{"formula": "La₂NiIrB₂", "sg": "P2₁, No. 4", "xc": "phonons alone in r2SCAN, at 300 K", "electron λ_mfp (300 K, r2SCAN) [nm]": 2.2}
{"formula": "LiGa2F6", "sg": "P42/mnm", "xc": "DFT-r2SCAN", "crystallographic density Dx [g cm⁻³]": 4.22, "energy above the lowest-energy combination of other phases [meV atom⁻¹]": 211, "energy of cohesion [eV atom⁻¹]": 4.05, "electronic DOS g(EF) [per eV per atom]": 0.13}
{"formula": "Mg2Ge3O8", "sg": "C2/m", "case": "temperature: 300", "xc": "Boltzmann equation in PET-MAD, on a structure that the potential relaxed and DFT didn't", "relative coherence contribution to the lattice thermal conductivity at 300 K (BTE, machine-learned potential) [%]": 3.00, "4ph share of the total scattering rate of heat-carrying phonons at 300 K (phonon BTE with an ML potential) [%]": 2.0, "MLIP-BTE mean free path Λ50 at 50% thermal conductivity accumulation at 300 K [nm]": 67.8, "aa component of the lattice thermal conductivity tensor at 300 K (phonon Boltzmann equation, ML interatomic potential) [W/(m·K)]": 12.05, "lattice contribution to the thermal conductivity along b at 300 K (Boltzmann transport, ML interatomic potential) [W/(m·K)]": 19.69, "c-axis κ_lat at 300 K from Boltzmann transport with a machine-learned force field [W/(m·K)]": 23.82}
{"formula": "RbCoMn₂O₆", "sg": "P-31m, No. 162", "case": "temperature: 300", "xc": "r2SCAN+U", "remark": "without scattering by spins", "maximum directional κL at 300 K from the r2SCAN+U phonon Boltzmann transport equation [W/(m·K)]": 38.91, "κl,avg (300 K, isotopically pure, BTE, r²SCAN+U) [W/(m·K)]": 26.62, "lattice thermal conductivity along the a axis at 300 K from the Boltzmann transport equation with r2SCAN+U [W/(m·K)]": 38.91, "lattice thermal conductivity along the b axis at 300 K (BTE, r2SCAN+U) [W/(m·K)]": 38.91, "κph ∥ c (300 K, BTE, r2SCAN with Hubbard U) [W/(m·K)]": 1.90}
{"formula": "Cd₂ZnGaSi₂As₅S", "sg": "P1, No. 1", "xc": "HSEsol", "volume [Å^3/atom]": 22.6}
{"formula": "CuAlSi₂P₄", "sg": "Pc, No. 7", "xc": "r2SCAN with the gap of HSE06, with independent particles", "highest principal refractive index n_max (1310 nm)": 3.22}
{"formula": "scheelite-type LuVO₄", "case": "temperature: 300", "xc": "DFT-HSE06", "highest principal lattice thermal conductivity at 300 K from the Peierls–Boltzmann equation with the HSE06 hybrid functional [W/(m·K)]": 6.04, "HSE06-BTE average κ_lat at 300 K with no isotope scattering [W/(m·K)]": 5.55, "fractional four-phonon scattering rate Γ4/Γ_tot of heat-carrying phonons at 300 K from the HSE06 Boltzmann transport equation (BTE) [%]": 3.7, "mean free path above which phonons carry half of the heat at 300 K (Boltzmann transport, HSE06) [nm]": 27.8, "HSE06 lattice thermal conductivity in the a direction at 300 K from the phonon BTE [W/(m·K)]": 6.04, "HSE06 phonon thermal conductivity in the b direction at 300 K from Boltzmann transport theory [W/(m·K)]": 6.04, "experiment": "LuVO4 (I41/amd): thermal conductivity 8 W/(m K) (single crystal, along c, undoped, approximate literature average)"}
{"formula": "K₂TaSbO₆", "sg": "Fm-3m, No. 225", "xc": "DFT-r2SCAN", "net spin moment [μB per atom]": 0.00}
{"formula": "Ti₅ON₄", "sg": "I4/m, No. 87", "case": "spin-orbit: if heavy", "xc": "anisotropic Eliashberg theory in r2SCAN", "anisotropic Eliashberg Tc (r2SCAN, with any spin-orbit correction) [K]": 10.6}
{"formula": "ZnMoO4", "sg": "P2/c", "xc": "DFT-r2SCAN", "volume [Å^3/atom]": 10.9, "experiment": "ZnMoO4 (P-1): volume 14.27 Å³/atom (diffraction)"}
{"formula": "La₃Cu₃BiSb₃(41-50) slab", "sg": "R3c, No. 161", "xc": "DFT-r2SCAN", "remark": "may be polar", "surface energy γ [J m⁻²]": 1.03}
{"formula": "Hf₆WO₆N₆", "sg": "R-3, No. 148", "xc": "DFT-HSE06", "calculated energy gap [eV]": 2.73}